Calculated properties

* BaPTe3 [P2_1/c]: MACE-MPA-0 (machine-learned potential) Hill-averaged shear modulus GH 7.32 GPa, VRH Young's modulus 19.96 GPa, Poisson's ratio νH in the Hill approximation 0.363, longitudinal sound velocity vl (polycrystalline) 2.595 km s⁻¹, isotropic aggregate VS 1.204 km s⁻¹, Debye temperature derived from elastic moduli 122.0 K
* antifluorite magnesium germanide [Fm-3m]: GGA-PBEsol Hill-averaged shear modulus GH 43.92 GPa, VRH Young's modulus 103.1 GPa, C11 112.5 GPa, C12 22.79 GPa, C44 43.32 GPa, Poisson's ratio νH in the Hill approximation 0.174 [measured: shear modulus 46.9 GPa (single crystal, isotropic average of measured single-crystal elastic constants), C11 117.9 GPa, C12 23 GPa (sound velocities), C44 47 GPa (single crystal, 298 K, adiabatic)]
* Sc3GaP4 [Cm]: GGA-PBEsol Hill-averaged shear modulus GH 7.78 GPa, VRH Young's modulus 22.50 GPa, Poisson's ratio νH in the Hill approximation 0.446, longitudinal sound velocity vl (polycrystalline) 5.283 km s⁻¹, isotropic aggregate VS 1.657 km s⁻¹
* Hf2NbC2N [P3m1]: PET-MAD-S 1.6 (machine-learned potential) Hill-averaged shear modulus GH 159.5 GPa, VRH Young's modulus 391.7 GPa, C11 450.5 GPa, C12 125.0 GPa, C13 147.0 GPa, C33 418.4 GPa
* CdMnS2 [Cm]: PET-OMat-S (machine-learned potential) Hill-averaged shear modulus GH 15.65 GPa, VRH Young's modulus 42.95 GPa, Poisson's ratio νH in the Hill approximation 0.372, longitudinal sound velocity vl (polycrystalline) 4.390 km s⁻¹, isotropic aggregate VS 1.982 km s⁻¹, Debye temperature derived from elastic moduli 230.3 K
* octalithium stannate [P6_3cm]: MACE-MPA-0 (machine-learned potential) Hill-averaged shear modulus GH 42.57 GPa, VRH Young's modulus 106.8 GPa, C11 127.8 GPa, C12 52.40 GPa, C13 44.64 GPa, C33 115.8 GPa
* In3P2As [P3m1]: r2SCAN+rVV10 Hill-averaged shear modulus GH 32.38 GPa, VRH Young's modulus 83.79 GPa, C11 117.6 GPa, C12 44.99 GPa, C13 39.07 GPa
* Al3P2As [I-4m2], on the lattice of Ga3P2As: MACE-MPA-0+D3(BJ) (machine-learned potential) Hill-averaged shear modulus GH 41.44 GPa, VRH Young's modulus 108.7 GPa, C11 161.3 GPa, C12 45.77 GPa, C13 79.87 GPa, C33 131.6 GPa
* In4P2AsBi [R3m]: SevenNet-l3i5 (machine-learned potential) Hill-averaged shear modulus GH 19.44 GPa, VRH Young's modulus 50.66 GPa, C11 66.43 GPa, C12 28.03 GPa, C13 27.64 GPa, C33 89.38 GPa
* rocksalt tin antimonide [Fm-3m]: PET-OMat-S (machine-learned potential) Hill-averaged shear modulus GH 25.24 GPa, VRH Young's modulus 64.48 GPa, C11 124.3 GPa, C12 10.32 GPa, C44 13.57 GPa, Poisson's ratio νH in the Hill approximation 0.278
* Co3PdSi4 [R3]: GFN1-xTB (tight binding) Hill-averaged shear modulus GH 55.41 GPa, VRH Young's modulus 149.3 GPa, C11 244.2 GPa, C12 135.7 GPa, C13 126.3 GPa, C33 211.4 GPa
* YAg3B [Pm-3m]: PET-OMat-S (machine-learned potential) Hill-averaged shear modulus GH 31.09 GPa, VRH Young's modulus 84.30 GPa, C11 184.6 GPa, C12 53.88 GPa, C44 17.94 GPa, Poisson's ratio νH in the Hill approximation 0.356
* B2 NiAl [Pm-3m]: PET-OMat-S (machine-learned potential) Hill-averaged shear modulus GH 73.47 GPa, VRH Young's modulus 190.8 GPa, C11 204.5 GPa, C12 134.2 GPa, C44 119.8 GPa, Poisson's ratio νH in the Hill approximation 0.298 [measured: shear modulus 71.5 GPa (polycrystal, 295 K), Young's modulus 195 GPa (single crystal, scanning acoustic microscopy and depth-sensing indentation), C11 212 GPa (B2, single crystal, 298 K), C12 143.2 GPa (single crystal), C44 112.1 GPa (B2), Poisson's ratio 0.307]
* HfAg5Sn2 [Pmm2]: MACE-MPA-0 (machine-learned potential) Hill-averaged shear modulus GH 16.00 GPa, VRH Young's modulus 44.97 GPa, Poisson's ratio νH in the Hill approximation 0.406, longitudinal sound velocity vl (polycrystalline) 3.164 km s⁻¹, isotropic aggregate VS 1.260 km s⁻¹, Debye temperature derived from elastic moduli 157.4 K
* Cd2ZnSe3 [P3m1]: r²SCAN Hill-averaged shear modulus GH 18.29 GPa, VRH Young's modulus 49.37 GPa, C11 81.70 GPa, C12 40.45 GPa, C13 38.16 GPa
* PbSi6C [P1]: PET-OMat-S (machine-learned potential) Hill-averaged shear modulus GH 46.56 GPa, VRH Young's modulus 118.3 GPa, Poisson's ratio νH in the Hill approximation 0.271, longitudinal sound velocity vl (polycrystalline) 5.929 km s⁻¹, isotropic aggregate VS 3.325 km s⁻¹, Debye temperature derived from elastic moduli 412.1 K
* Hg2MgTe3 [P3m1]: MACE-MPA-0 (machine-learned potential) Hill-averaged shear modulus GH 13.76 GPa, VRH Young's modulus 36.49 GPa, C11 58.90 GPa, C12 26.85 GPa, C13 20.58 GPa, C33 60.18 GPa
* B3 zinc oxide: GGA-PBEsol Hill-averaged shear modulus GH 39.54 GPa, VRH Young's modulus 108.8 GPa, C11 170.9 GPa, C12 132.5 GPa, C44 63.81 GPa [measured: ZnO (P63mc): Young's modulus 127 GPa (ceramic, 298 K, extrapolated to zero porosity); ZnO (zincite, P63mc): shear modulus 44.2 GPa (polycrystal, 298 K, 99% dense, ultrasonic interferometry)]
* zincblende magnesium telluride: SevenNet-0 (machine-learned potential) Hill-averaged shear modulus GH 11.94 GPa, VRH Young's modulus 32.18 GPa, C11 45.76 GPa, C12 30.02 GPa, C44 15.78 GPa, Poisson's ratio νH in the Hill approximation 0.348
* HfTaO4 [P2_1/c]: MACE-MPA-0 (machine-learned potential) Hill-averaged shear modulus GH 62.74 GPa, VRH Young's modulus 171.6 GPa, Poisson's ratio νH in the Hill approximation 0.368, longitudinal sound velocity vl (polycrystalline) 5.620 km s⁻¹, isotropic aggregate VS 2.570 km s⁻¹, Debye temperature derived from elastic moduli 373.2 K
* monoclinic HfO2 [P21/c]: GGA-PBEsol Hill-averaged shear modulus GH 104.8 GPa, VRH Young's modulus 268.2 GPa, E − E_fluorite -69.45 meV per atom, Poisson's ratio νH in the Hill approximation 0.280, longitudinal sound velocity vl (polycrystalline) 5.760 km s⁻¹ [measured: shear modulus 109.2 GPa (powder, sonic resonance at room temperature), Young's modulus 240 GPa (monoclinic, 298 K); HfO2 (phase not stated): Poisson's ratio 0.25 (bulk value)]
* Ge2TiSnO6 [R3m]: MACE-MPA-0 (machine-learned potential) Hill-averaged shear modulus GH 23.25 GPa, VRH Young's modulus 63.80 GPa, C11 172.2 GPa, C12 101.0 GPa, C13 38.81 GPa, C33 101.4 GPa
* CoSnSb2 [R3m]: PET-OMat-S (machine-learned potential) Hill-averaged shear modulus GH 5.65 GPa, VRH Young's modulus 16.32 GPa, C11 66.70 GPa, C12 48.14 GPa, C13 36.60 GPa, C33 61.68 GPa
* copper: SevenNet-0 (machine-learned potential) Hill-averaged shear modulus GH 37.86 GPa, VRH Young's modulus 104.4 GPa, C11 175.8 GPa, C12 126.6 GPa, C44 50.50 GPa [measured: shear modulus 48 GPa (polycrystal, 293 K), Young's modulus 120 GPa (293 K, soft), C11 168 GPa (fcc, single crystal, 298 K), C12 123 GPa (fcc, single crystal, 298 K), C44 75.4 GPa (fcc)]